AM05 run on cadmium chromium selenide spinel finished: lattice parameter a = 10.701 angstrom [measured: a = 10.755 Å (spinel)]
RPBE run on rock-salt sodium bromide (Fm3̄m) finished: isotropic shear modulus = 9.71 GPa, isotropic modulus of elasticity E = 24.3 GPa, ν (polycrystalline) = 0.249, second-order elastic constant C11 = 29.6 GPa, second-order elastic constant C12 = 9.4 GPa, second-order elastic constant C13 = 9.4 GPa [measured: shear modulus = 11.6 GPa, Young's modulus = 28 GPa (cubic, 293 K, polycrystalline average calculated from single-crystal elastic data), Poisson's ratio = 0.27 (single crystal, 300 K, isotropic average of handbook single-crystal elastic constants), C11 = 40.12 GPa (NaCl structure, single crystal, 298 K, adiabatic, ultrasonic), C12 = 9.7 GPa (rock-salt, single crystal, 293 K)]